{"formula": "Cu3Ag2", "sg": "C2/m", "case": "on the lattice of Pd2Cu3", "xc": "r2SCAN meta-GGA", "EPC constant λ": 0.133, "mean free path le of conduction electrons at room temperature [nm]": 42.34}
{"formula": "SiC (silicon carbide)", "sg": "Imm2", "xc": "AK13", "calculated band-gap energy [eV]": 1.1, "observed": "SiC (phase not stated): band gap = 3.0 eV (indirect, at low temperature)"}
{"formula": "Rb2KTlBr4", "sg": "P2/m", "case": "on the lattice of Rb2KTlI4", "xc": "DFT (PBEsol)", "calculated band-gap energy [eV]": 3.6}
{"formula": "CsN2", "sg": "I4/mmm", "case": "on the lattice of CsO2", "xc": "MS-PBEl", "DOS within ~0.2 eV of EF [states/eV per atom]": 0.703, "average electron speed at the Fermi level [10⁵ m/s]": 3.548}
{"formula": "NiIrBa2O6", "sg": "Fm-3m", "xc": "TPSS", "maximum spin magnetic moment on a single atom [μB]": 1.679}
{"formula": "MgGeN2 (magnesium germanium nitride)", "sg": "Cm", "xc": "vdW-DF2", "formation enthalpy [eV per atom]": -0.5}
{"formula": "SrBrI", "sg": "P4/nmm", "xc": "HSE06 hybrid DFT", "calculated band-gap energy [eV]": 4.7, "observed": "SrBrI (Pnma): optical gap = 5.7 eV (78 K)"}
{"formula": "GaInCa2N2", "sg": "P4mm", "case": "at 3 GPa", "xc": "PET-OMat-S (machine-learned potential)", "volume [Å^3/atom]": 17}